Al7Ag2Ca3 [R-3m, No. 166] by r2SCAN+SOC -> density of states within about 0.4 eV of the Fermi level 0.362 states/eV per atom
WC-type niobium nitride [P-6m2, No. 187], Mo incorporated on the Nb sublattice (Mo_Nb), 1 in 18 by r2SCAN+SOC -> density of states within about 0.4 eV of the Fermi level 0.086 states/eV per atom
RhCoMg2Si [Pmc2_1, No. 26] by HSE06 (remark: doubtful: it includes the strain energy of another functional's geometry) -> energy of mixing from Mg2Co2Si and Mg2Rh2Si in the P4/mbm structure -0.136 meV/atom
Pd7Mo [Fmmm, No. 69], Zn incorporated on the Pd sublattice (Zn_Pd) (next to 2 Mo and 10 Pd), 1 in 28 by vdW-DF2 (remark: doubtful: it includes the strain energy of another functional's geometry) -> substitution energy -0.49 eV
YSc2In3Se6 [C2/m] by HSE06 -> theoretical widest gap near the Fermi level 0.803 eV, theoretical gap between filled and empty levels 0.803 eV
AlGa3PSb3 [Amm2, No. 38], Si incorporated on the Sb sublattice (Si_Sb) (next to 4 Ga), 1 in 12 by r2SCAN -> lattice constant a 4.172 Å, lattice constant b 8.401 Å, lattice constant c 11.92 Å, mean distance from the doped site to its 4 nearest neighbours 2.403 Å, change in volume per atom -1.858 %
In2SSe2 [C2/m, No. 12], nanosheet, 2 layers by r2SCAN+rVV10 -> electron affinity 4.62 eV
In3Se2S [P3m1, No. 156], neutral Se vacancy (V_Se) (site 1 of 4), 48-atom cell, from the pure elements by HSE06+D3(BJ) (remark: doubtful: it includes the strain energy of another functional's geometry) -> formation energy 2.88 eV
Ni7W6(10-11) surface [R-3m, No. 166], 12.1 Å film by PBEsol -> surface energy 3.35 J/m²
Al4InP2As3(010) surface [Cm, No. 8], 8.0 Å film by HSE06 -> surface energy 0.79 J/m²
Cu2CdSnS4 [Pmn21], Bi substituting for Cd, 1 in 4 by HSE06 -> theoretical gap between filled and empty levels 0.000 eV
Ru6Nb2B [Fm-3m, No. 225] by MVS -> density of states within about 0.4 eV of the Fermi level 0.714 states/eV per atom
BaSrPd2P2 [P-3m1], As substituting for P, 1 in 8 by LDA (remark: doubtful: it includes the strain energy of another functional's geometry) -> substitution energy 0.21 eV
Y3NdS6(001) surface [P2_1/m, No. 11], 10.6 Å film by PBEsol -> surface energy 0.95 J/m²
Bi2ZnSr6(10-10) surface [P-62m, No. 189], 7.6 Å film by LDA -> work function 1.69 eV
NbHfTiC3(110) surface [I4mm, No. 107], 8.9 Å film by rev-vdW-DF2 -> density of states within about 0.2 eV of the Fermi level 0.239 states/eV per atom
TaAsTe(001) surface [Immm, No. 71], 12.9 Å film by HSE06 (remark: doubtful: it includes the strain energy of another functional's geometry) -> surface energy 1.27 J/m²
stannite CdCu2SiTe4 [I-42m, No. 121], Ge incorporated on the Te sublattice (Ge_Te), 5% Ge by LDA -> theoretical gap between filled and empty levels 0.000 eV
H-phase AlTi2N(10-10) surface, 7.7 Å film by MACE-MPA-0 (machine-learned potential) -> surface energy 2.46 J/m²
W2Sc2C3(001) surface [C2/m, No. 12], 15.5 Å film by LDA -> density of states within about 0.2 eV of the Fermi level 0.534 states/eV per atom
ZrHfAsP [P-3m1, No. 164] by r2SCAN+SOC -> theoretical band gap 0.00 eV
bridgmanite (MgSiO3) [Pnma], Sn substituting for Si, 25% Sn by HSE06 -> theoretical widest gap near the Fermi level 6.183 eV, theoretical gap between filled and empty levels 6.183 eV; vs measured: undoped MgSiO3 (enstatite, Pbca): band gap = 8.8 eV (300 K, normal-incidence specular reflectance)
Cd2SeTe [Pmn21], (010) surface, 8.9 Å film by HSE06@PBE -> ionization energy 5.93 eV
B19′ TiNi by r2SCAN -> lattice constant a 2.907 Å, lattice constant b 3.973 Å, lattice constant c 4.901 Å, density 6.543 g/cm³, mean distance to the nearest neighbour 2.518 Å, β of the conventional cell 107.1 °; vs measured: a = 2.904, b = 4.121, c = 4.649 Å (powder, X-ray diffraction, on the paper's own axes), density = 6.45 g/cm³ (martensite)